Simulation summary

At the r2SCAN level, CdZn2S2Te [Imm2] shows a lowest optical phonon at the zone centre (negative if imaginary) of 47.03 cm⁻¹, a mean lattice thermal conductivity at 300 K of 6.666 W/(m K) and a mean lattice thermal conductivity at 300 K with a single isotope of each element of 6.859 W/(m K).
According to PET-OMat-S (machine-learned potential), Ga4TeS3Se2 [Cm] has a volume of 28.2 Å³/atom.
At the N12 level, SrPbP [P4/nmm] (at 4.5 GPa) shows a volume of 26.7 Å³/atom.
At the r2SCAN level, NiPdZn₂As₂ [P4̄m2, tetragonal] (+1.5% strain along [100], no Poisson relaxation) shows a density of states within about 0.2 eV of the Fermi level of 0.323 states/eV per atom.
According to MS2, Nb3Mo4 [R3m] has a formation energy of -0.08 eV/atom.
According to HSE06, GeSe2 [P3121] (remark: without LO-TO splitting) has a highest zone-center phonon frequency of 293 cm-1.
According to PBEsol, AlGaP₂O₈ [C2, monoclinic] has a lowest optical phonon at the zone centre (negative if imaginary) of 47.04 cm⁻¹.
At the PBEsol level, HfGeO4 [P21212] shows a calculated smallest direct gap of 3.062 eV.
At the LDA level, CrMo4 [R-3m] shows a density of states within about 0.2 eV of the Fermi level of 0.681 states/eV per atom.
At the LDA level, CuPt-ordered In₀.₅Ga₀.₅P [R3m, rhombohedral] shows a formation energy of -0.28 eV/atom.
At the LAK level, AuCuIn₂O₄ [P6̄m2, hexagonal] shows a hole mass (harmonic mean over directions) of 3.298 m_e.
According to SevenNet-0 (machine-learned potential), La₂In₂O₂Se₃S [Pmc2₁, orthorhombic] (remark: without LO-TO splitting) has a highest zone-center phonon frequency of 476 cm-1.
At the PET-OMat-S (machine-learned potential) level, HfRhNiCu [Pmmm, orthorhombic] (+0.8% equibiaxial strain in (001)) (remark: without LO-TO splitting) shows a highest zone-center phonon frequency of 229 cm-1.
According to r2SCAN+D3(BJ), K₂CaGeO₄ [I4̄, tetragonal] has a volume of 17.0 Å³/atom.
According to DD-r2SCANH+SOC, tetradymite (Bi₂Te₂S) [R3̄m, rhombohedral] (-3% strain along [112̄0], no Poisson relaxation) has a calculated smallest direct gap of 0.310 eV. Measurements on unstrained Bi2Te2S (R-3m) find a band gap of 0.22 eV (polycrystal, from the Seebeck coefficient against temperature).
At the PBEsol level, Sr2MnMgO2Se2 [Cm] shows a net magnetic moment of 0.00 μB/atom.
According to r2SCAN+SOC, Ti₃LiAl₂ [Cmmm, orthorhombic] has a formation energy of -0.16 eV/atom.
At the PBEsol level, KNbSe₃ [Amm2, orthorhombic] shows a shear modulus (Hill average) of 14.07 GPa, a Young's modulus (Hill average) of 37.69 GPa, a Poisson's ratio (Hill average) of 0.339, a longitudinal speed of sound in a polycrystal of 3.528 km/s, a transverse speed of sound in a polycrystal of 1.739 km/s and an elastic Debye temperature of 195.4 K.
At the PBEsol level, β-selenium dioxide (remark: doubtful: it includes the strain energy of another functional's geometry) shows a formation energy of -0.71 eV/atom. Measurements on SeO2 (P42/mbc) find a formation enthalpy of -236.1 kJ/mol (298 K).
According to HISS, SrAlGa4 [P6/mmm] has a volume of 20.6 Å³/atom.
At the PBEsol+D3 level, BBr₃ (boron tribromide) [P6₃/m, hexagonal] (pressurized to 2 GPa) shows a volume of 24.7 Å³/atom. As measured, BBr3 (P63/m) at ambient pressure has a volume of 30.65 Å³/atom (diffraction).
At the LDA level, Mn₂Ga₂S₅ [P3̄m1, trigonal] (remark: not the ground state) shows a net magnetic moment of 1.02 μB/atom.
At the r2SCAN level, CaZnP [C2/m, monoclinic] (+3% strain along [010], no Poisson relaxation) (remark: without LO-TO splitting) shows a highest zone-center phonon frequency of 282 cm-1.
According to r2SCAN+D3(BJ), In₄GaAsBi₄ [Imm2, orthorhombic] has a density of states within about 0.2 eV of the Fermi level of 0.054 states/eV per atom.